{"formula": "Bi2RuFeO6", "sg": "R3", "case": "+2% biaxial strain in the (0001) plane", "xc": "PBEsol", "strain normal to the (0001) plane [%]": -3.330}
{"formula": "FeNbSe4", "sg": "P2/m", "case": "pressurized to 3 GPa", "xc": "LDA", "density of states within about 0.2 eV of the Fermi level [states/eV per atom]": 0.584, "spin polarisation near the Fermi level [%]": -42.55, "largest spin moment on one atom [μB]": 0.870}
{"formula": "Zn2SnGeO6", "sg": "R3", "xc": "SevenNet-l3i5 (machine-learned potential)", "formation energy [eV per atom]": -1.50}
{"formula": "TaNbRu2", "sg": "P4/mmm", "case": "ε_biax = +2.25% in the (001) plane", "xc": "PBEsol", "density of states within about 0.2 eV of the Fermi level [states/eV per atom]": 0.989, "mean in-plane stress, positive in tension [GPa]": 7.233}
{"formula": "Zn2NCl", "sg": "P3m1", "xc": "PBEsol", "volume [Å³ per atom]": 16.5}
{"formula": "B2 CoFe", "sg": "Pm-3m", "case": "-2% uniaxial strain parallel to [110]", "xc": "WC", "density of states within about 0.2 eV of the Fermi level [states/eV per atom]": 0.729, "mean Fermi velocity [10⁵ m/s]": 3.432, "spin polarisation near the Fermi level [%]": -60.66, "largest spin moment on one atom [μB]": 2.777, "observed": "unstrained CoFe (Pm-3m): ordered moment = 2.9 μB (for Fe, ordered alloy, neutron diffraction and magnetometer)"}
{"formula": "HgMnFeO4", "sg": "Pc", "xc": "PBE+U", "largest spin moment on one atom [μB]": 4.260}
{"formula": "W2Mo2S5Se3", "sg": "Cm", "case": "+6.75% shear, axes [001] and [010]", "xc": "GFN1-xTB (tight binding)", "mean electron effective mass [electron masses]": 0.94}
{"formula": "Au3Zn", "sg": "Pm-3m", "xc": "r²SCAN", "density of states within about 0.2 eV of the Fermi level [states/eV per atom]": 0.301, "mean Fermi velocity [10⁵ m/s]": 10.47}
{"formula": "6H-SiC", "sg": "P6_3mc", "xc": "PBE", "volume [Å³ per atom]": 10.5, "observed": "volume = 10.36 Å³/atom (6-layer polytype, diffraction)"}
{"formula": "TaSbSe5", "sg": "Pm", "case": "pressurized to 1 GPa", "xc": "PBE0", "theoretical band gap [eV]": 0.00}
{"formula": "HfZrC2O8", "sg": "I-4m2", "case": "at 6 GPa", "xc": "PBEsol", "theoretical smallest direct gap [eV]": 4.763}
{"formula": "La2TiMnO6", "sg": "Fm-3m", "xc": "MACE-MPA-0 (machine-learned potential)", "lowest optical phonon at the zone centre (negative if imaginary) [cm⁻¹]": -248.4}
{"formula": "InAl2As2Sb", "sg": "Imm2", "case": "-1% uniaxial strain along [001]", "xc": "HSE06", "theoretical smallest direct gap [eV]": 1.118}
{"formula": "hexagonal La2O3", "case": "ε_biax = -1.6% in the (0001) plane", "xc": "PBEsol", "energy relative to the unstrained cell [meV/atom]": 6.441, "mean in-plane stress, positive in tension [GPa]": -4.012}
{"formula": "SrPbTi2O6", "sg": "P4/mmm", "case": "-3% uniaxial strain parallel to [001]", "xc": "PBE", "remark": "doubtful", "mean electron effective mass [electron masses]": 0.66}
{"formula": "Cs2Te3", "sg": "Cmc2_1", "xc": "PBEsol", "density [g/cm³]": 5.057, "mean distance to the nearest neighbour [Å]": 3.215, "lattice constant a [Å]": 8.343, "lattice constant b [Å]": 12.20, "lattice constant c [Å]": 8.373, "mean distance from the Te site to its first shell of neighbours [Å]": 2.848}
{"formula": "Li2BiNbO6", "sg": "R-3", "xc": "PBEsol", "density [g/cm³]": 6.104, "mean distance to the nearest neighbour [Å]": 1.970, "lattice constant a [Å]": 5.209, "lattice constant c [Å]": 14.30, "mean distance from the Bi site to its 6 nearest neighbours [Å]": 2.106}
{"formula": "rutile TiO2", "case": "ε_biax = -3% in the (110) plane", "xc": "HSE06", "theoretical smallest direct gap [eV]": 3.517, "observed": "unstrained TiO2 (rutile, P42/mnm): smallest direct gap = 3.2 eV"}
{"formula": "RhCo", "sg": "R-3m", "case": "+2% uniaxial strain along [1-100]", "xc": "CHGNet 0.3.0 (machine-learned potential)", "energy relative to the unstrained cell [meV/atom]": 2.295, "uniaxial stress, positive in tension [GPa]": 2.737}
{"formula": "Sc4IrCuZn2", "sg": "R-3m", "xc": "r2SCAN+SOC", "density of states within about 0.2 eV of the Fermi level [states/eV per atom]": 0.484}
{"formula": "stishovite (SiO2)", "sg": "P42/mnm", "case": "at 6 GPa", "xc": "HSE06@PBE", "theoretical smallest direct gap [eV]": 7.871, "observed": "SiO2 (P42/mnm) at ambient pressure: optical gap = 8.75 eV (single crystal, 290 K, optical absorption threshold)"}
{"formula": "wurtzite ZnO", "case": "ε_biax = +3% in the (0001) plane", "xc": "BLYP", "energy relative to the unstrained cell [meV/atom]": 13.86, "mean in-plane stress, positive in tension [GPa]": 5.909}
{"formula": "Ru3Si2", "sg": "P-6m2", "xc": "AM05", "density of states within about 0.2 eV of the Fermi level [states/eV per atom]": 1.048}
{"formula": "CuGaSeTe", "sg": "P4/mmm", "xc": "PBE+D4", "density of states within about 0.2 eV of the Fermi level [states/eV per atom]": 0.421, "mean Fermi velocity [10⁵ m/s]": 7.370}
{"formula": "HfZrTi2Se8", "sg": "Pmm2", "case": "ε_biax = -2% in the (001) plane", "xc": "PBEsol", "volume [Å³ per atom]": 22.7}
{"formula": "Rb2TaNbO6", "sg": "Fm-3m", "case": "pressurized to 2.5 GPa", "xc": "LDA", "volume [Å³ per atom]": 12.6}
{"formula": "Ge2ZrSiO6", "sg": "Pmm2", "case": "on the lattice of Ge2ZrTiO6", "xc": "PBE", "theoretical smallest direct gap [eV]": 2.281}
{"formula": "CrAl5", "sg": "P6_322", "xc": "MACE-MPA-0 (machine-learned potential)", "formation energy [eV per atom]": -0.05}
{"formula": "In8Te2Se3S3", "sg": "P3m1", "xc": "optB88-vdW", "remark": "doubtful: it includes the strain energy of another functional's geometry", "formation energy [eV per atom]": -0.52}
{"formula": "SnGe2SeTe2", "sg": "P3m1", "xc": "PET-OMAD-S (machine-learned potential)", "bulk modulus [GPa]": 40}
{"formula": "ScGaN2", "sg": "R-3m", "xc": "LDA", "theoretical smallest direct gap [eV]": 2.841}